Simulation summary

crystal & symmetry & case & theory & remark & result & experimental value \\
\hline
Pt2B & P63/mmc & - & r²SCAN & - & ΔH$_f$ -0.19 eV atom⁻¹ & - \\
TlCu$_4$S$_3$ & #123 & - & r²SCAN & - & average volume per atom 17.5 Å^3/atom & - \\
MgCo(CO$_3$)$_2$ & #148 & - & r²SCAN+U & - & compression modulus 125 GPa & - \\
K2CaBi2 & P4/mbm & - & r²SCAN+rVV10 & - & net spin moment 0.00 Bohr magnetons per atom & - \\
GaSiCN & #25 & - & r²SCAN & - & average volume per atom 10.7 Å^3/atom & - \\
Zn$_3$Be$_2$GeP$_2$Se$_4$ & #115 & temperature: 300 & Boltzmann equation in PET-MAD, on a structure that the potential relaxed and DFT didn't & - & wave-like tunneling fraction of κ$_L$ at 300 K from the Boltzmann transport equation with a machine learning potential 0.46 %; four-phonon scattering fraction for heat-carrying phonons at 300 K (BTE, MLIP) 7.8 %; Λ$_{50}$ at 300 K (phonon BTE, MLIP) 195.3 nm; phonon thermal conductivity along a at 300 K from the BTE with MLIP force constants 28.22 W m-1 K-1; lattice thermal conductivity along the b axis at 300 K from the Boltzmann transport equation with a machine-learning potential 28.22 W m-1 K-1; lattice contribution to the c-axis thermal conductivity at 300 K from Boltzmann transport theory with a machine learning potential (MLP) 14.69 W m-1 K-1 & - \\
TaSb2 & C2/m & - & r²SCAN & - & ΔH$_f$ -0.18 eV atom⁻¹ & - \\
OsPt$_7$BeSi$_3$ (21$\bar{3}$1) & #160 & - & r²SCAN & - & surface energy per unit area 2.01 J m-2 & - \\
CaRhIr & #91 & - & r²SCAN & - & net spin moment 0.18 Bohr magnetons per atom & - \\
BN & P-6m2 & - & r²SCAN & - & calculated E$_g$^dir 5.17 eV & BN (hexagonal layered, P63/mmc): smallest direct gap = 6.36 eV (film, 300 K, photocurrent excitation spectroscopy) \\
PtZr$_2$Se$_6$ & #162 & - & r²SCAN+rVV10 & - & hole effective mass in the heaviest direction 4.36 m₀; splitting between the top two valence bands at the VBM 0.00 eV; smallest separation ΔE$_{min}$ to the next band for near-edge hole states 0.00 eV; magnitude of the exchange splitting of the valence band edge 0.00 eV & - \\
NaFePtO$_4$ & #14 & - & Boltzmann equation in r²SCAN+U & without scattering by spins & r2SCAN+U anisotropy ratio (max/min) of the lattice thermal conductivity at 300 K 1.5; lattice thermal conductivity along the least conductive direction at 300 K (r2SCAN+U) 6.90 W m-1 K-1; κ$_l$,avg (300 K, phonon BTE, r2SCAN+U) 8.35 W m-1 K-1 & - \\
α-PbF$_2$ (210) & #62 & - & r²SCAN+rVV10 & - & surface energy per unit area 0.42 J m-2 & - \\
Sr$_3$RuO$_5$ (001) & #127 & - & r²SCAN & - & surface energy per unit area 0.72 J m-2 & - \\
GeSbTe & P3m1 & temperature: 300, bands: hse06, carriers: electrons, doping: 19 & phonons at Γ and the response to a field (r²SCAN+rVV10) & - & DC dielectric constant specified in the AMSET settings 66.3; effective polar phonon frequency in energy units 16 meV & - \\
CsNa8Br & R3m & - & r²SCAN & - & electrical resistivity at 300 K 13.1 micro-ohm cm & - \\
LuZnHfN3 & R3m & - & r²SCAN+rVV10 & - & crystallographic density D$_x$ 10.31 g/cm^3; formation energy ΔE$_{cp}$ relative to the most competing phases -16 meV atom⁻¹; atomization energy per atom 6.11 eV atom⁻¹ & - \\
Y$_3$SbO$_3$ & #62 & - & r²SCAN & - & average volume per atom 18.6 Å^3/atom & - \\
Cs$_2$TlCuVTe$_4$ & #19 & temperature: 300 & Boltzmann equation in r²SCAN & without scattering by spins & directionally averaged lattice contribution to the thermal conductivity at 300 K (DFT, r2SCAN) 0.25 W m-1 K-1; lowest directional κ$_L$ at 300 K (r2SCAN, phonon BTE) 0.19 W m-1 K-1; r2SCAN Boltzmann-transport lattice thermal conductivity anisotropy (highest/lowest direction) at 300 K 1.82 & - \\
SrMg$_2$As$_2$ & #164 & - & r²SCAN+rVV10 & - & average volume per atom 24.8 Å^3/atom & - \\
CaMnB4 & Cmmm & (110) surface & r²SCAN & - & surface energy per unit area 2.52 J m-2 & - \\
BeSi$_4$O$_9$ & #66 & - & HSE & - & calculated band gap E$_g$ 6.89 eV & - \\
CuBe$_3$AlO$_5$ & #186 & - & r²SCAN & - & average volume per atom 8.0 Å^3/atom & - \\
(NH$_4$)$_3$Pb$_3$BiTe$_4$F$_4$ & #156 & - & optB86b-vdW & - & crystallographic density D$_x$ 5.21 g/cm^3; formation energy ΔE$_{cp}$ relative to the most competing phases 17 meV atom⁻¹ & - \\
TaPdPt$_2$ (001) & #11 & - & r²SCAN & - & electron work function 4.98 eV & - \\
LiZn$_4$InN$_4$ & #5 & - & HSE & - & calculated E$_g$^dir 0.74 eV; crystallographic density D$_x$ 6.05 g/cm^3 & - \\
hexagonal VB$_2$ & - & - & phonons alone in r²SCAN, at 300 K & - & electron MFP at 300 K from r²SCAN 9.6 nm & - \\
ZrNH & #62 & - & r²SCAN & - & crystallographic density D$_x$ 6.39 g/cm^3; formation energy ΔE$_{cp}$ relative to the most competing phases -22 meV atom⁻¹; atomization energy per atom 5.59 eV atom⁻¹ & - \\
NaIrSe$_2$ & #227 & - & r²SCAN+rVV10 & - & average volume per atom 19.8 Å^3/atom & - \\
SrCaN & #160 & - & r²SCAN & - & crystallographic density D$_x$ 2.94 g/cm^3; formation energy ΔE$_{cp}$ relative to the most competing phases 20 meV atom⁻¹; atomization energy per atom 3.66 eV atom⁻¹; DOS(E$_F$) 0.27 per eV per atom & - \\
MoO(OH) & #11 & - & r²SCAN+U & - & modulus of rigidity 36 GPa; Young's modulus 96 GPa & - \\
monoclinic TiO & #12 & - & r²SCAN+U & - & average volume per atom 11.1 Å^3/atom & volume = 10.80 Å³/atom (diffraction) \\